Simulation summary

Formula & Symmetry & System & Functional & Remark & Result & measured \\
\hline
MgCd3Se4 & P-43m & interstitial H, in the growth that favours it most & r2SCAN+rVV10 with HSE06 band edges & - & defect formation energy at the valence band maximum (q = +1) 0.58 eV; defect formation energy at the valence band maximum (q = -1) 3.86 eV & - \\
LaBi$_{2}$O$_{4}$I & P4/mmm, no. 123 & (001) surface, terminated by a half-occupied layer of I, with Bi beneath, from the bulk band edges & HSE06 & - & electron affinity (EA) 5.25 eV & - \\
SrCa3Ge2 & Pmc21 & Ca vacancy, site 2b at 0.5 0.18 0.67 & r2SCAN with HSE06 band edges & further charges may be stable & zero-phonon line (ZPL) for electron capture at q = +2 0.66 eV; reorganisation energy λ for electron capture by a centre of charge +2 0.44 eV; mean phonon energy E$_{ph}$ for capture of an electron by the +2 charge state 9 meV; Huang–Rhys factor (lower bound) for electron capture in the +2 charge state 51.1; classical electron capture barrier ΔE$_{b}$ (initial charge +2) 0.03 eV & - \\
V$_{3}$CP & Cmcm, no. 63 & (130) surface, P-terminated, with V beneath & r2SCAN & - & surface energy γ 1.51 J/m² & - \\
β-trisilicon tetranitride & - & C–Ge complex (CN–GeSi) & HSE06 & - & (+/0) defect level above the top of the valence band 1.20 eV; (+/0) defect level below the bottom of the conduction band 4.57 eV; (0/−) defect level above the top of the valence band 2.05 eV; (0/−) defect level below the bottom of the conduction band 3.72 eV & - \\
NaNbCl$_{6}$ (sodium hexachloroniobate(V)) & P2$_{1}$/c, no. 14 & - & r2SCAN+rVV10 & - & V/N 25.1 Å3/atom & volume 26.04 Å³/atom (diffraction) \\
Li$_{6}$Ho(BO$_{3}$)$_{3}$ & P2$_{1}$/c, no. 14 & Li antisite on the Ho site (LiHo) & r2SCAN with HSE06 band edges & further charges may be stable & emission linewidth at 300 K for electron capture by the -1 charge state 0.87 eV & - \\
WO2Cl2 & Pmc21 & Cl on O's site, site 2a at 0 0.49 0.48 & r2SCAN+rVV10 with HSE06 band edges & further charges may be stable & ZPL position for hole capture by a center of charge 0 2.31 eV; Franck–Condon relaxation energy on hole trapping by the 0 charge state 0.46 eV; average vibrational quantum for hole capture by a center of charge 0 61 meV; classical hole capture barrier (q = 0) 1.87 eV; emission peak energy for radiative hole capture in charge state 0 1.85 eV; photoluminescence linewidth at 300 K for recombination of a valence-band hole with the defect in charge state 0 0.43 eV & - \\
palmierite-type tristrontium phosphate & - & O vacancy defect (VO), 18h position, fractional coordinates 0.16, 0.84, 0.57 & DD-RSH-CAM & further charges may be stable & (2+/0) defect level above the top of the valence band 4.84 eV; (2+/0) defect level below the bottom of the conduction band 4.74 eV & - \\
InAl$_{3}$P$_{4}$ & P$\bar{4}$3m, no. 215 & (100) surface, terminated by In (out of InAl), with 2 P beneath, from the bulk band edges & HSE06 & - & electron affinity (EA) 2.75 eV & - \\
orthorhombic perovskite strontium zirconium trioxide & Pnma, no. 62 & neutral Sr vacancy defect (VSr), at the Sr-rich extreme & r2SCAN & - & formation energy without structural relaxation 10.78 eV; total magnetic moment change ΔM 2 μB & - \\
zinc-blende ZnSe & F$\bar{4}$3m, no. 216 & Ti in an interstitial position (Ti$_{\mathrm{i}}$) & HSE06 & further charges may be stable & (3+/2+) defect level above the top of the valence band 0.22 eV; (3+/2+) defect level below the bottom of the conduction band 2.20 eV; (2+/+) defect level above the top of the valence band 1.60 eV; (2+/+) defect level below the bottom of the conduction band 0.81 eV & - \\
diamond (carbon) & - & As–O complex (AsC–OC) & HSE06 & - & complex binding energy for As$_{\mathrm{C}}^{+}$ + O$_{\mathrm{C}}^{+}$ → (As$_{\mathrm{C}}$-O$_{\mathrm{C}}$)$^{2+}$ (energy released on pairing) -0.12 eV; complex binding energy for As$_{\mathrm{C}}^{+}$ + O$_{\mathrm{C}}^{0}$ → (As$_{\mathrm{C}}$-O$_{\mathrm{C}}$)$^{+}$ (energy released on pairing) 1.53 eV & - \\
trirutile Ta$_{2}$VO$_{6}$ & - & - & r2SCAN+U & - & net magnetic moment μ 0.00 Bohr magnetons per atom & - \\
CsTeSe3 & P21/c & As on Se's site, site 4e at 0.45 0.2 0.58 & HSE06 & further charges may be stable & (+/0) defect level above the top of the valence band 0.17 eV; (+/0) defect level below the bottom of the conduction band 1.14 eV; (0/−) defect level above the top of the valence band 0.41 eV; (0/−) defect level below the bottom of the conduction band 0.90 eV & - \\
Y$_{0.75}$La$_{2.25}$Ru & Pnma, no. 62 & disordered solid solution & r2SCAN & - & mean nearest-neighbour Y–Ru distance 2.94 Å; mean nearest-neighbour La–Ru distance 2.92 Å & - \\